Simulation summary

Compound & Symmetry & System & experiment & Functional & Remark & Result \\
\hline
HgCdTe2 & R3m & - & - & GGA-PBEsol & - & B$_{0}$ 42 GPa \\
tetragonal AuCuFe$_{2}$As$_{2}$ (gold copper iron arsenide) & P$\bar{4}$m2 & - & - & GGA-PBE & - & density of states N(E) averaged over approximately E$_{F}$ ± 0.2 eV 0.914 states/eV per atom; spin polarization near the Fermi level -50.12 %; highest spin magnetic moment among all atomic sites 2.253 μ_B \\
orthorhombic ZrSi (zirconium silicide) & Cmcm & - & - & LDA & - & density of states N(E) averaged over approximately E$_{F}$ ± 0.4 eV 0.459 states/eV per atom \\
monoclinic NiCuSe$_{2}$S$_{2}$ & P2/m & +1.5% uniaxial strain along [001] & - & LDA (VWN) & - & density of states N(E) averaged over approximately E$_{F}$ ± 0.2 eV 0.541 states/eV per atom \\
PtGe4 & P4/nbm & - & - & MACE-MPA-0 (machine-learned potential) & - & B$_{0}$ 80 GPa \\
trigonal Ga$_{2}$SiTe & P3m1 & +2% biaxial strain in the (0001) plane & - & PBE+D3(BJ) & - & mean atomic volume 26.7 A^3/atom \\
trigonal Pb$_{3}$S$_{2}$Se & P$\bar{3}$m1 & -2% biaxial strain in the (0001) plane & - & HSE06 & - & calculated E$_{g}$ 0.33 eV \\
monoclinic NaLi$_{2}$Bi$_{3}$S$_{6}$ (sodium lithium bismuth sulfide) & C2/m & -1.5% biaxial strain in the (010) plane & - & r²SCAN & without LO-TO splitting & ω$_{max}$(Γ) 268 cm^-1 \\
tetragonal PbRu$_{2}$SnO$_{6}$ (lead ruthenium tin oxide) & P4/mmm & - & - & r²SCAN & doubtful & magnetic moment per atom 0.38 μB/atom \\
Sc2Ta2GaAs & F222 & - & - & GGA-PBE & - & lattice parameter a 5.282 Å; b lattice parameter 8.913 Å; unit cell dimension c 9.314 Å; density 9.036 g/cc; average nearest-neighbour interatomic distance 2.730 Å; minimum first-shell distance around As 2.641 Å \\
triclinic Mg$_{2}$CdZnTe$_{4}$ (magnesium cadmium zinc telluride) & P1 & - & - & PET-OMAD-S (machine-learned potential) & - & Hill shear modulus 13.62 GPa; Young's modulus (Voigt–Reuss–Hill average) 36.52 GPa; highest zone-center phonon frequency of the computed cell 268.7 cm^-1; total energy minus that of the Pm configuration in which 46% of pairs are unlike 0.601 meV per atom \\
Re2CuAl & Pmmm & - & - & RPBE & - & density of states N(E) averaged over approximately E$_{F}$ ± 0.2 eV 0.866 states/eV per atom; average Fermi velocity 4.608 10⁵ m/s \\
Ta5WN6 & P-31m & - & - & GGA-PBE & - & density 15.03 g/cc; average nearest-neighbour interatomic distance 2.230 Å; lattice parameter a 5.036 Å; unit cell dimension c 5.896 Å; W-site bond length averaged over the 6 nearest neighbours 2.227 Å \\
orthorhombic intermetallic BeVMn & Ama2 & +1% biaxial strain in the (001) plane & - & GGA-PBEsol & - & longest Mn–X distance (X = first-shell neighbor) 2.675 Å; out-of-plane strain ε$_{⊥}$ for the (001) orientation -0.717 % \\
tetragonal intermetallic TaAl$_{3}$ & I4/mmm & - & a = 5.42, c = 8.54 Å (TiAl3 type (D0_22), face-centred F4/mmm cell); TaAl3 (tetragonal, I4/mmm): density = 6.74 g/cm³ (theoretical density) & GGA-PBEsol & - & density 6.976 g/cc; average nearest-neighbour interatomic distance 2.734 Å; lattice parameter a 3.867 Å; unit cell dimension c 16.68 Å; Ta-site bond length averaged over the 12 nearest neighbours 2.807 Å \\
Ca2Nb2O7 & Fd-3m & - & Ca2Nb2O7 (phase not stated): band gap = 4.3 eV (powder) & HSE06@PBE & - & calculated E$_{g}$ 3.70 eV \\
hexagonal intermetallic Tb$_{10}$CoCd$_{3}$ & P6$_{3}$/mmc & - & - & GGA-PBE & - & mean atomic volume 28.1 A^3/atom \\
K2ReF4Cl2 & P4/mmm & at 4.5 GPa & - & GGA-PBE & - & spin polarization near the Fermi level -8.00 %; highest spin magnetic moment among all atomic sites 2.175 μ_B \\
rhombohedral Al$_{4}$Ta$_{3}$C$_{6}$ (aluminum tantalum carbide) & R$\bar{3}$m & - & - & GGA-PBE & - & mean atomic volume 11.3 A^3/atom \\
cubic Hf$_{4}$Sn$_{3}$Ge (hafnium tin germanide) & P$\bar{4}$3m & - & - & GGA-PBEsol & - & ΔE$_{f}$ 0.71 eV per atom \\
rhombohedral CdZnTe$_{2}$ (cadmium zinc telluride) & R$\bar{3}$m & - & - & vdW-DF-cx & - & density of states N(E) averaged over approximately E$_{F}$ ± 0.2 eV 0.440 states/eV per atom; average Fermi velocity 5.321 10⁵ m/s \\
monoclinic Mg$_{2}$CdZnO$_{4}$ (magnesium cadmium zinc oxide) & Pm & +3.38% shear strain between [001] and [010] & - & r²SCAN & - & electron band mass 0.26 mₑ \\
ordered Mo$_{0.5}$W$_{0.5}$PI & P-6m2, #187 & P = 4 GPa & - & LDA & - & density of states N(E) averaged over approximately E$_{F}$ ± 0.2 eV 0.590 states/eV per atom \\
Cd2ZnS2Se & I-4m2 & -1% biaxial strain in the (001) plane & - & PET-OMat-S (machine-learned potential) & - & strain-induced change in total energy 0.905 meV per atom; avg. in-plane stress (+ = tension) -0.579 GPa \\
monoclinic InGaAlN$_{3}$ (indium gallium aluminum nitride) & Cm & Cm order with 57% unlike pairs & - & LDA & doubtful: it includes the strain energy of another functional's geometry & ΔE$_{f}$ -0.89 eV per atom \\
orthorhombic Ba$_{2}$OI$_{2}$ & Cmmm & +2% uniaxial strain along [010] & - & WC & - & mean atomic volume 34.0 A^3/atom \\
tetragonal InNbO$_{4}$ (indium niobium oxide) & I$\bar{4}$m2 & - & InNbO4 (P2/c): volume = 11.96 Å³/atom (diffraction) & MACE-MPA-0 (machine-learned potential) & - & mean atomic volume 14.6 A^3/atom \\
coloradoite (HgTe) & - & - & bulk modulus = 44 GPa (cubic ZnS type, mean cation polyhedral modulus, equals crystal's by symmetry) & SevenNet-0+D3(BJ) (machine-learned potential) & - & B$_{0}$ 39 GPa \\
monoclinic Li$_{4}$Cl$_{3}$Br & C2/m & -1.5% biaxial strain in the (001) plane & - & PBEsol+D3(BJ) & - & calculated minimum vertical band gap 5.554 eV \\
orthorhombic ZrTi$_{3}$Si$_{4}$ (zirconium titanium silicide) & Pmm2 & - & - & LDA & - & mean atomic volume 14.9 A^3/atom \\
BaCaNb2O6 & P4/mmm & - & - & GGA-PBE & - & mean atomic volume 13.5 A^3/atom \\
trigonal intermetallic GaAlBi$_{2}$ & P3m1 & - & - & GGA-PBE & - & density of states N(E) averaged over approximately E$_{F}$ ± 0.2 eV 0.035 states/eV per atom \\